When MoNi3 (space group P4/mmm) is calculated with OFR2 (remark: doubtful), the spin polarisation near the Fermi level is -25.74 % and the largest spin moment on one atom is 0.328 μB.
We ran MACE-MPA-0+D3(BJ) (machine-learned potential) on rock-salt CaO (space group Fm-3m) and found that its longitudinal speed of sound in a polycrystal is 8.020 km/s, its transverse speed of sound in a polycrystal is 4.831 km/s and its elastic Debye temperature is 664.8 K. Experimentally, CaO (Fm-3m) has a longitudinal speed of sound of 7.933 km/s (rock salt, 273 K, Hill average of single-crystal constants, ultrasonic pulse), a transverse speed of sound of 4.928 km/s (rock salt, single crystal, 298 K, Hill average from single-crystal constants, ultrasonic pulse) and a Debye temperature of 648 K (from elastic constants at 80-270 K).
When NdPt2Ge2 (space group I4/mmm) is calculated with mBEEF, the calculated band gap is 0.00 eV.
We ran r2SCAN meta-GGA on inverse Heusler CoFe₂Ge and found that its calculated band gap is 0.00 eV.
We ran r2SCAN meta-GGA on Ga₂Hf₄BC (space group R3m) (superlattice period 2 + 2) and found that its density of states within about 0.4 eV of the Fermi level is 0.497 states/eV per atom.
We ran DFT (PBEsol) on Zn₃NiGd₂ (space group Pmm2) and found that its formation energy is -0.37 eV/atom.
When Ga₂Co₂Sc (space group I4/mmm) is calculated with PET-OMat-S (machine-learned potential), the formation energy is -0.31 eV/atom.
When GaAlCuCo₂Ti (space group Pmc2₁) (superlattice period 2 + 2) is calculated with PET-OMat-S (machine-learned potential), the shear modulus (Hill average) is 44.85 GPa, the Young's modulus (Hill average) is 121.6 GPa, the Poisson's ratio (Hill average) is 0.356, the longitudinal speed of sound in a polycrystal is 5.331 km/s, the transverse speed of sound in a polycrystal is 2.523 km/s and the elastic Debye temperature is 361.3 K.